Formula & Symmetry & Theory & net spin moment [μ_B/atom] & expt. \\
\hline
CrYTeO6 & #163 & r²SCAN+U & 0.00 & - \\
GaPO4 & #1 & DFT-r2SCAN & 0.00 & - \\
AuCsBrCl2 & #123 & r²SCAN+rVV10 & 0.00 & - \\
CoMnP & #129 & r²SCAN+rVV10 & 0.00 & CoMnP (Pnma): saturation moment per atom 1.01 μB (powder, magnetization) \\
SnNi4Mn & #216 & DFT-r2SCAN & 0.93 & - \\
CsNb3O2N4 & Immm & r²SCAN+rVV10 & 0.00 & - \\
Lu2CaO4 & #227 & DFT-r2SCAN & 0.00 & - \\
GaInTe2 & #12 & r²SCANh & 0.00 & - \\
SnAgLi2 & #225 & DFT-PBE & 0.00 & - \\
CaIrO3-type Al2O3 & - & DFT-r2SCAN & 0.00 & - \\
BaEuO2 & Fd-3m & DFT-PBE & 1.72 & - \\
Pt6GdNaB2 & #191 & DFT-r2SCAN & 0.00 & - \\
V2BeO6 & #2 & DFT-r2SCAN & 0.00 & - \\
SnTl2Cl6 & #225 & DFT-r2SCAN & 0.00 & - \\
Ti2O3F & Amm2 & DFT-r2SCAN & 0.17 & - \\
LiMn2AsO6 & R3 & r²SCAN+U & 0.20 & - \\